{"formula": "titanium disilicide (TiSi2)", "sg": "Fm-3m, No. 225", "xc": "LDA", "cell volume per atom [Å3/atom]": 16.6, "lab value": "TiSi2 (Fddd): volume 14.14 Å³/atom (diffraction)"}
{"formula": "HfTaGe2", "sg": "P4/mmm, No. 123", "xc": "PBEsol", "cell volume per atom [Å3/atom]": 18.3}
{"formula": "ordered Ge0.5Si0.5O2", "sg": "P1, No. 1", "case": "C2 order with 25% unlike pairs", "xc": "PET-OMat-S (machine-learned potential)", "cell volume per atom [Å3/atom]": 16.3}
{"formula": "ordered Si0.5Sn0.5O2", "sg": "Pmn2_1, No. 31", "xc": "PBE", "cell volume per atom [Å3/atom]": 10.2}
{"formula": "zirconium monoarsenide (ZrAs)", "sg": "F-43m, No. 216", "xc": "PBEsol", "cell volume per atom [Å3/atom]": 26.9, "lab value": "ZrAs (P63/mmc): volume 20.16 Å³/atom (diffraction)"}
{"formula": "Nb2CN", "sg": "Pmmm, No. 47", "case": "+2.25% uniaxial strain along [010]", "xc": "PBE", "cell volume per atom [Å3/atom]": 11.2}
{"formula": "NiZnSb", "sg": "F-43m, No. 216", "xc": "LDA", "cell volume per atom [Å3/atom]": 16.1}
{"formula": "ordered CrSe0.5Te0.5", "sg": "Pmn2_1, No. 31", "case": "+1.6% uniaxial strain along [100]", "xc": "PBEsol", "cell volume per atom [Å3/atom]": 19.3}
{"formula": "MgZnO2", "sg": "P3m1", "xc": "PBE+D3(BJ)", "cell volume per atom [Å3/atom]": 12.0}
{"formula": "ordered Si0.5Ge0.5", "sg": "R3m, No. 160", "xc": "SevenNet-0 (machine-learned potential)", "cell volume per atom [Å3/atom]": 22.0}
{"formula": "ordered W0.5Mo0.5O3", "sg": "P2_1/m, No. 11", "case": "+1% biaxial strain in the (001) plane", "xc": "PBE", "cell volume per atom [Å3/atom]": 14.6}
{"formula": "NiPt", "sg": "R-3m", "case": "+2% biaxial strain in the (0001) plane", "xc": "MEAM (force field)", "cell volume per atom [Å3/atom]": 13.4}
{"formula": "Mg5Cd2O7", "sg": "C2/m, No. 12", "case": "-1% biaxial strain in the (001) plane", "xc": "PBEsol", "cell volume per atom [Å3/atom]": 10.4}
{"formula": "HfMo3N4", "sg": "C2/m", "case": "+1.2% uniaxial strain along [100]", "xc": "MACE-MPA-0 (machine-learned potential)", "cell volume per atom [Å3/atom]": 10.7}
{"formula": "SrFe2P4O14", "sg": "P-1", "case": "no spin", "xc": "PBEsol", "cell volume per atom [Å3/atom]": 11.3, "lab value": "SrFe2P4O14 (P-1): volume 12.15 Å³/atom (298 K, diffraction)"}
{"formula": "W3AlC2", "sg": "P6_3/mmc, No. 194", "case": "-1.6% uniaxial strain along [0001]", "xc": "PBEsol", "cell volume per atom [Å3/atom]": 12.2}
{"formula": "La2Co3Ni9P7", "sg": "P-6, No. 174", "xc": "PBE", "cell volume per atom [Å3/atom]": 12.9}
{"formula": "cubic perovskite sodium tantalate", "xc": "MACE-MPA-0 (machine-learned potential)", "cell volume per atom [Å3/atom]": 12.6, "lab value": "volume 12.15 Å³/atom (diffraction)"}
{"formula": "InGa2As2Sb", "sg": "P3m1", "case": "-1.2% uniaxial strain along [1-100]", "xc": "PBE+D3(BJ)", "cell volume per atom [Å3/atom]": 27.2}
{"formula": "Li3ZnSn", "sg": "R3m, No. 160", "case": "+3.6% uniaxial strain along [0001]", "xc": "PET-MAD-S 1.6 (machine-learned potential)", "cell volume per atom [Å3/atom]": 17.2}
{"formula": "BiPbAsI2", "sg": "P-6m2", "xc": "r2SCAN+rVV10", "cell volume per atom [Å3/atom]": 44.8}
{"formula": "Li4VO4", "sg": "I-4, No. 82", "xc": "PBEsol", "cell volume per atom [Å3/atom]": 12.4}
{"formula": "ordered In0.6Ga0.4Sb", "sg": "R3m, No. 160", "case": "+0.75% biaxial strain in the (0001) plane", "xc": "PBEsol", "cell volume per atom [Å3/atom]": 32.6}
{"formula": "NbTi3O8", "sg": "P63mc", "xc": "revPBE", "cell volume per atom [Å3/atom]": 12.2}